DFT results

DFT-HSE06 run on Sc3SnB (Pm-3m) finished: HSE06 bulk modulus = 90 GPa, elastic shear modulus μ at the HSE06 level = 79 GPa, modulus of elasticity (HSE06) = 183 GPa
HSE06+D3 run on Cd2ZnSe3 (Imm2) finished: HSE06 bulk modulus = 61 GPa, elastic shear modulus μ at the HSE06 level = 19 GPa, modulus of elasticity (HSE06) = 52 GPa, vm = 2.059 km s⁻¹, lowest shear modulus over all planes and directions = 10.7 GPa
DFT-HSE06 run on AgAlO2 (P63/mmc) finished: HSE06 bulk modulus = 170.9 GPa, elastic shear modulus μ at the HSE06 level = 63 GPa, modulus of elasticity (HSE06) = 167 GPa
DFT-HSE06 run on BaZr(BO3)2 (R-3c) finished: HSE06 bulk modulus = 96 GPa, elastic shear modulus μ at the HSE06 level = 37 GPa, modulus of elasticity (HSE06) = 97 GPa
DFT-HSE06 run on orthorhombic ZnSiN2 (Pna21) finished: HSE06 bulk modulus = 213.6 GPa, elastic shear modulus μ at the HSE06 level = 128 GPa, modulus of elasticity (HSE06) = 320 GPa
DFT-HSE06 run on chalcopyrite LiGaTe2 finished: HSE06 bulk modulus = 29 GPa, elastic shear modulus μ at the HSE06 level = 15 GPa, modulus of elasticity (HSE06) = 37.8 GPa
DFT-HSE06 run on CuNbF6 (R-3) (remark: relaxed again to an a axis 15% longer than its try's) finished: HSE06 bulk modulus = 5 GPa, elastic shear modulus μ at the HSE06 level = 4 GPa, modulus of elasticity (HSE06) = 10 GPa
DFT-HSE06 run on Ba3Si4P6 (P21/m) finished: HSE06 bulk modulus = 55 GPa, elastic shear modulus μ at the HSE06 level = 34 GPa, modulus of elasticity (HSE06) = 85 GPa
HSE06+D3 run on ordered CuAlTe1.5Se0.5 (C2) finished: HSE06 bulk modulus = 64 GPa, elastic shear modulus μ at the HSE06 level = 27 GPa, modulus of elasticity (HSE06) = 72 GPa, vm = 2.521 km s⁻¹, lowest shear modulus over all planes and directions = 16.4 GPa
DFT-HSE06 run on cubic GeTe (Fm-3m) finished: HSE06 bulk modulus = 55.3 GPa, elastic shear modulus μ at the HSE06 level = 48 GPa, modulus of elasticity (HSE06) = 111 GPa; vs expt.: GeTe (R3m): bulk modulus = 36.7 GPa (resonant ultrasound spectroscopy at room temperature), shear modulus = 23.4 GPa (ultrasonic pulse-echo time of flight), Young's modulus = 50.9 GPa (resonant ultrasound spectroscopy at room temperature)
DFT-HSE06 run on CrTi2O5 (P-1) finished: HSE06 bulk modulus = 209 GPa, elastic shear modulus μ at the HSE06 level = 97 GPa, modulus of elasticity (HSE06) = 252 GPa
DFT-HSE06 run on calcite-type InBO3 (R-3c) finished: HSE06 bulk modulus = 174 GPa, elastic shear modulus μ at the HSE06 level = 78 GPa, modulus of elasticity (HSE06) = 203 GPa; vs expt.: bulk modulus = 158 GPa (synchrotron powder XRD in a diamond anvil cell at room temperature)
DFT-HSE06 run on ordered CdTe0.5Se0.5 (P-4m2) finished: HSE06 bulk modulus = 45 GPa, elastic shear modulus μ at the HSE06 level = 15 GPa, modulus of elasticity (HSE06) = 42 GPa, vm = 1.87 km s⁻¹, lowest shear modulus over all planes and directions = 9.3 GPa
DFT-HSE06 run on AgGaTe2 (I-42d) finished: HSE06 bulk modulus = 44.6 GPa, elastic shear modulus μ at the HSE06 level = 18 GPa, modulus of elasticity (HSE06) = 49 GPa; vs expt.: bulk modulus = 41.2 GPa (by x-ray diffraction under pressure, on a powder)
DFT-HSE06 run on Cd3AsI3 (Pm) finished: HSE06 bulk modulus = 15 GPa, elastic shear modulus μ at the HSE06 level = 7 GPa, modulus of elasticity (HSE06) = 19 GPa
HSE06+D3 run on Ag2ZnGeTe4 (I-4) finished: HSE06 bulk modulus = 52 GPa, elastic shear modulus μ at the HSE06 level = 17 GPa, modulus of elasticity (HSE06) = 46 GPa, vm = 1.859 km s⁻¹, lowest shear modulus over all planes and directions = 9.7 GPa
DFT-HSE06 run on ordered In0.5GaAl0.5O3 (P-1) finished: HSE06 bulk modulus = 170.1 GPa, elastic shear modulus μ at the HSE06 level = 79 GPa, modulus of elasticity (HSE06) = 206 GPa
DFT-HSE06 run on In2Te2S (Imm2) finished: HSE06 bulk modulus = 17 GPa, elastic shear modulus μ at the HSE06 level = 11 GPa, modulus of elasticity (HSE06) = 28 GPa
DFT-HSE06 run on gamma-MoC (P-6m2) finished: HSE06 bulk modulus = 392 GPa, elastic shear modulus μ at the HSE06 level = 276 GPa, modulus of elasticity (HSE06) = 670 GPa
DFT-HSE06 run on AgIn3Sb2Te2 (P-4m2) finished: HSE06 bulk modulus = 42 GPa, elastic shear modulus μ at the HSE06 level = 19 GPa, modulus of elasticity (HSE06) = 49 GPa
DFT-HSE06 run on BiF3 (Pnma) (remark: relaxed again to a c axis 6% longer than its try's) finished: HSE06 bulk modulus = 33 GPa, elastic shear modulus μ at the HSE06 level = 29 GPa, modulus of elasticity (HSE06) = 68 GPa
DFT-HSE06 run on ordered K0.25Na0.75AlSiO4 (P21) finished: HSE06 bulk modulus = 49 GPa, elastic shear modulus μ at the HSE06 level = 43 GPa, modulus of elasticity (HSE06) = 100 GPa; vs expt.: K0.25Na0.75AlSiO4 (nepheline, hexagonal, P63): bulk modulus = 49.3 GPa (298 K, adiabatic, Hill average from measured single-crystal stiffnesses, ultrasonic pulse), shear modulus = 33.2 GPa (298 K, Hill average of single-crystal stiffnesses, ultrasonic pulse)
DFT-HSE06 run on beta-MgMoO4 finished: HSE06 bulk modulus = 90 GPa, elastic shear modulus μ at the HSE06 level = 39 GPa, modulus of elasticity (HSE06) = 102 GPa
DFT-HSE06 run on BaZrN2 (P4/nmm) finished: HSE06 bulk modulus = 108.8 GPa, elastic shear modulus μ at the HSE06 level = 44 GPa, modulus of elasticity (HSE06) = 117 GPa
DFT-HSE06 run on Dy3Ni2Ga3 (Cmcm) finished: HSE06 bulk modulus = 86 GPa, elastic shear modulus μ at the HSE06 level = 29 GPa, modulus of elasticity (HSE06) = 78 GPa
DFT-HSE06 run on CaZn2N2 (P-3m1) finished: HSE06 bulk modulus = 132.3 GPa, elastic shear modulus μ at the HSE06 level = 91 GPa, modulus of elasticity (HSE06) = 222 GPa